Calculations on the Fe-Co-Ni compound FeCo2Ni [P4/mmm] with r2SCAN meta-GGA yield an unscreened free-electron (Drude) plasma energy of 7.10 eV, a minimum principal-axis bare plasma energy ħω_p,min of 6.91 eV, a lowest plasmon energy of 11.82 eV, a −ε_1/ε_2 at 633 nm of 0.33, a solar absorptance of an opaque sample of 33 % and a daylight transmission at 10 nm thickness of 21 %.
With r2SCAN meta-GGA, we obtain for Ba2Au15In2 [R-3m] an unscreened free-electron (Drude) plasma energy of 4.11 eV, a minimum principal-axis bare plasma energy ħω_p,min of 3.57 eV, a −ε_1/ε_2 at 633 nm of 0.84, a solar absorptance of an opaque sample of 32 %, a daylight transmission at 10 nm thickness of 38 % and a hyperbolic bandwidth of 0.00 eV.
With r2SCAN meta-GGA, we obtain for the iron gallium germanide Fe6GaGe [P-6m2] an unscreened free-electron (Drude) plasma energy of 4.53 eV, a minimum principal-axis bare plasma energy ħω_p,min of 4.04 eV, a lowest plasmon energy of 18.31 eV, a −ε_1/ε_2 at 633 nm of 0.03, a solar absorptance of an opaque sample of 39 % and a daylight transmission at 10 nm thickness of 21 %.
Calculations on the Nb-Au compound NbAu4 [I4/mmm] with r2SCAN meta-GGA yield an unscreened free-electron (Drude) plasma energy of 6.19 eV, a minimum principal-axis bare plasma energy ħω_p,min of 5.05 eV, a lowest plasmon energy of 11.15 eV, a −ε_1/ε_2 at 633 nm of 0.65, a solar absorptance of an opaque sample of 33 % and a daylight transmission at 10 nm thickness of 31 %.
Calculations on Sr2ZrPt4Ga3 [P-4m2] with r2SCAN meta-GGA yield an unscreened free-electron (Drude) plasma energy of 3.06 eV, a minimum principal-axis bare plasma energy ħω_p,min of 1.55 eV, a lowest plasmon energy of 13.21 eV, a −ε_1/ε_2 at 633 nm of 0.45, a solar absorptance of an opaque sample of 43 % and a daylight transmission at 10 nm thickness of 35 %.
With r2SCAN meta-GGA, we obtain for the yttrium rhodium hydride YRhH3 [Cmcm] an unscreened free-electron (Drude) plasma energy of 4.01 eV, a minimum principal-axis bare plasma energy ħω_p,min of 0.62 eV, a lowest plasmon energy of 10.79 eV, a solar absorptance of an opaque sample of 49 %, a daylight transmission at 10 nm thickness of 36 % and a hyperbolic bandwidth of 1.76 eV.
Calculations on Ca2LaCu2Zn2Si4 [Immm] with r2SCAN meta-GGA yield an unscreened free-electron (Drude) plasma energy of 3.07 eV, a minimum principal-axis bare plasma energy ħω_p,min of 2.22 eV, a lowest plasmon energy of 14.02 eV, a solar absorptance of an opaque sample of 51 %, a daylight transmission at 10 nm thickness of 31 % and a hyperbolic bandwidth of 0.00 eV.
With r2SCAN meta-GGA, we obtain for Ca5Ge2P [Pbam] an unscreened free-electron (Drude) plasma energy of 2.65 eV, a minimum principal-axis bare plasma energy ħω_p,min of 0.16 eV, a lowest plasmon energy of 12.76 eV, a solar absorptance of an opaque sample of 58 %, a daylight transmission at 10 nm thickness of 32 % and a hyperbolic bandwidth of 0.98 eV.
Calculations on the Sr-Rh-Pt-Bi compound Sr2Rh3PtBi4 [P-4m2] with r2SCAN+rVV10 yield an unscreened free-electron (Drude) plasma energy of 4.04 eV, a minimum principal-axis bare plasma energy ħω_p,min of 2.36 eV, a lowest plasmon energy of 13.60 eV, a −ε_1/ε_2 at 633 nm of 0.24, a solar absorptance of an opaque sample of 43 % and a daylight transmission at 10 nm thickness of 42 %.
With r2SCAN meta-GGA, we obtain for the Hf-Ti-Ag compound Hf2TiAg [P4/mmm] an unscreened free-electron (Drude) plasma energy of 3.19 eV, a minimum principal-axis bare plasma energy ħω_p,min of 2.57 eV, a lowest plasmon energy of 14.42 eV, a −ε_1/ε_2 at 633 nm of 0.41, a solar absorptance of an opaque sample of 39 % and a daylight transmission at 10 nm thickness of 21 %.
With r2SCAN meta-GGA, we obtain for the Mg-Ni-Rh-Sn compound Mg3NiRh2Sn3 [P-62m] an unscreened free-electron (Drude) plasma energy of 4.41 eV, a minimum principal-axis bare plasma energy ħω_p,min of 4.31 eV, a lowest plasmon energy of 15.62 eV, a −ε_1/ε_2 at 633 nm of 0.55, a solar absorptance of an opaque sample of 38 % and a daylight transmission at 10 nm thickness of 36 %.
Calculations on VCrNiPt [Pmmm] with r2SCAN meta-GGA yield an unscreened free-electron (Drude) plasma energy of 4.50 eV, a minimum principal-axis bare plasma energy ħω_p,min of 3.91 eV, a lowest plasmon energy of 12.00 eV, a solar absorptance of an opaque sample of 38 %, a daylight transmission at 10 nm thickness of 11 % and a hyperbolic bandwidth of 0.00 eV.
With r2SCAN meta-GGA, we obtain for Ti3CP [Cmcm] an unscreened free-electron (Drude) plasma energy of 3.12 eV, a minimum principal-axis bare plasma energy ħω_p,min of 2.41 eV, a lowest plasmon energy of 20.51 eV, a solar absorptance of an opaque sample of 46 %, a daylight transmission at 10 nm thickness of 26 % and a hyperbolic bandwidth of 0.00 eV.
Calculations on the rubidium sodium zinc fluoride Rb2NaZnF6 [Fm-3m] with r2SCAN meta-GGA yield an unscreened free-electron (Drude) plasma energy of 0.70 eV, a lowest plasmon energy of 0.61 eV, an optical transparency window width ΔE above the plasmon of 0.24 eV, a solar absorptance of an opaque sample of 88 %, a daylight transmission at 10 nm thickness of 94 % and a mean ε2 over 800–2500 nm (interband only, no Drude term) of 1.4.
With r2SCAN meta-GGA, we obtain for the titanium niobium boride Ti4NbB6 [Cmmm] an unscreened free-electron (Drude) plasma energy of 3.74 eV, a minimum principal-axis bare plasma energy ħω_p,min of 2.66 eV, a lowest plasmon energy of 21.62 eV, a solar absorptance of an opaque sample of 46 %, a daylight transmission at 10 nm thickness of 24 % and a hyperbolic bandwidth of 0.00 eV.
With r2SCAN+rVV10, we obtain for La6YTe8 [Fm-3m] an unscreened free-electron (Drude) plasma energy of 3.37 eV, a lowest plasmon energy of 10.50 eV, a solar absorptance of an opaque sample of 63 %, a daylight transmission at 10 nm thickness of 78 % and a mean ε2 over 800–2500 nm (interband only, no Drude term) of 3.7.
Calculations on indium [Cmce] with r2SCAN meta-GGA yield an unscreened free-electron (Drude) plasma energy of 5.06 eV, a minimum principal-axis bare plasma energy ħω_p,min of 2.67 eV, a lowest plasmon energy of 10.98 eV, a −ε_1/ε_2 at 633 nm of 0.19, a solar absorptance of an opaque sample of 29 % and a daylight transmission at 10 nm thickness of 10 %. As measured, In (I4/mmm) has a plasma energy of 10.9 eV (unrestricted Drude plus two-Lorentz fit).
With r2SCAN meta-GGA, we obtain for the Ba-Mg-In compound BaMg5In2 [Immm] an unscreened free-electron (Drude) plasma energy of 4.22 eV, a minimum principal-axis bare plasma energy ħω_p,min of 4.04 eV, a lowest plasmon energy of 10.30 eV, a −ε_1/ε_2 at 633 nm of 0.31, a solar absorptance of an opaque sample of 37 % and a daylight transmission at 10 nm thickness of 18 %.
With r2SCAN meta-GGA, we obtain for the Ti-Ta-Au compound TiTa2Au [P4mm] an unscreened free-electron (Drude) plasma energy of 4.72 eV, a minimum principal-axis bare plasma energy ħω_p,min of 4.08 eV, a lowest plasmon energy of 17.80 eV, a −ε_1/ε_2 at 633 nm of 0.11, a solar absorptance of an opaque sample of 38 % and a daylight transmission at 10 nm thickness of 24 %.
Calculations on the strontium iron cobalt silicide SrFeCoSi2 [I-4m2] with r2SCAN meta-GGA yield an unscreened free-electron (Drude) plasma energy of 2.88 eV, a minimum principal-axis bare plasma energy ħω_p,min of 2.79 eV, a lowest plasmon energy of 15.60 eV, a solar absorptance of an opaque sample of 54 %, a daylight transmission at 10 nm thickness of 35 % and a hyperbolic bandwidth of 0.00 eV.
With r2SCAN meta-GGA, we obtain for Ca2Au4InAl3 [P-4m2] an unscreened free-electron (Drude) plasma energy of 5.29 eV, a minimum principal-axis bare plasma energy ħω_p,min of 3.07 eV, a lowest plasmon energy of 8.26 eV, a −ε_1/ε_2 at 633 nm of 0.68, a solar absorptance of an opaque sample of 28 % and a daylight transmission at 10 nm thickness of 27 %.
With r2SCAN meta-GGA, we obtain for the calcium chromium ruthenium phosphide CaCrRuP2 [I-4m2] an unscreened free-electron (Drude) plasma energy of 3.51 eV, a lowest plasmon energy of 19.42 eV, a solar absorptance of an opaque sample of 53 %, a daylight transmission at 10 nm thickness of 30 %, a hyperbolic bandwidth of 0.00 eV and a mean ε2 over 800–2500 nm (interband only, no Drude term) of 18.
With r2SCAN meta-GGA, we obtain for the Mg-Zr-Ni compound MgZrNi [Cmcm] an unscreened free-electron (Drude) plasma energy of 3.83 eV, a minimum principal-axis bare plasma energy ħω_p,min of 2.81 eV, a lowest plasmon energy of 14.00 eV, a −ε_1/ε_2 at 633 nm of 0.36, a solar absorptance of an opaque sample of 40 % and a daylight transmission at 10 nm thickness of 26 %.
Calculations on the zirconium palladium arsenide ZrPdAs2 [P4/nmm] with r2SCAN meta-GGA yield an unscreened free-electron (Drude) plasma energy of 4.61 eV, a minimum principal-axis bare plasma energy ħω_p,min of 3.05 eV, a lowest plasmon energy of 18.19 eV, a −ε_1/ε_2 at 633 nm of 0.25, a solar absorptance of an opaque sample of 37 % and a daylight transmission at 10 nm thickness of 22 %.
Calculations on the Nb-V-W compound NbV3W4 [P4/mmm] with r2SCAN meta-GGA yield an unscreened free-electron (Drude) plasma energy of 7.40 eV, a lowest plasmon energy of 15.33 eV, a −ε_1/ε_2 at 633 nm of 0.03, a solar absorptance of an opaque sample of 34 %, a daylight transmission at 10 nm thickness of 18 % and a hyperbolic bandwidth of 0.00 eV.
With r2SCAN meta-GGA, we obtain for the Ca-Y-Ga compound CaYGa6 [Pmm2] an unscreened free-electron (Drude) plasma energy of 4.95 eV, a minimum principal-axis bare plasma energy ħω_p,min of 3.20 eV, a lowest plasmon energy of 13.63 eV, a −ε_1/ε_2 at 633 nm of 0.36, a solar absorptance of an opaque sample of 32 % and a daylight transmission at 10 nm thickness of 16 %.
With r2SCAN meta-GGA, we obtain for ordered NbW1.5Mo0.5 [Cmmm] an unscreened free-electron (Drude) plasma energy of 7.36 eV, a minimum principal-axis bare plasma energy ħω_p,min of 7.19 eV, a lowest plasmon energy of 14.93 eV, a −ε_1/ε_2 at 633 nm of 0.18, a solar absorptance of an opaque sample of 34 % and a daylight transmission at 10 nm thickness of 19 %.
With r2SCAN meta-GGA, we obtain for the Y-Sc-In compound Y3Sc2In3 [Immm] an unscreened free-electron (Drude) plasma energy of 2.69 eV, a minimum principal-axis bare plasma energy ħω_p,min of 1.75 eV, a lowest plasmon energy of 12.54 eV, a solar absorptance of an opaque sample of 44 %, a daylight transmission at 10 nm thickness of 23 % and a hyperbolic bandwidth of 0.00 eV.
Calculations on MgRuAs [P-62m] with r2SCAN meta-GGA yield an unscreened free-electron (Drude) plasma energy of 2.92 eV, a minimum principal-axis bare plasma energy ħω_p,min of 1.91 eV, a lowest plasmon energy of 19.44 eV, a solar absorptance of an opaque sample of 47 %, a daylight transmission at 10 nm thickness of 30 % and a hyperbolic bandwidth of 0.08 eV.
Calculations on the Mn-Ni-Al compound MnNi3Al4 [P4/mmm] with r2SCAN meta-GGA yield an unscreened free-electron (Drude) plasma energy of 5.02 eV, a minimum principal-axis bare plasma energy ħω_p,min of 4.55 eV, a lowest plasmon energy of 18.27 eV, a −ε_1/ε_2 at 633 nm of 0.16, a solar absorptance of an opaque sample of 39 % and a daylight transmission at 10 nm thickness of 39 %.
Calculations on the Na-Au-Sn compound Na4AuSn [Fmmm] with r2SCAN meta-GGA yield an unscreened free-electron (Drude) plasma energy of 3.39 eV, a minimum principal-axis bare plasma energy ħω_p,min of 2.45 eV, a lowest plasmon energy of 9.04 eV, a solar absorptance of an opaque sample of 46 %, a daylight transmission at 10 nm thickness of 35 % and a hyperbolic bandwidth of 0.00 eV.
With r2SCAN meta-GGA, we obtain for Ba3Au3Zn8 [Immm] an unscreened free-electron (Drude) plasma energy of 3.72 eV, a minimum principal-axis bare plasma energy ħω_p,min of 2.55 eV, a lowest plasmon energy of 9.34 eV, a −ε_1/ε_2 at 633 nm of 0.37, a solar absorptance of an opaque sample of 40 % and a daylight transmission at 10 nm thickness of 34 %.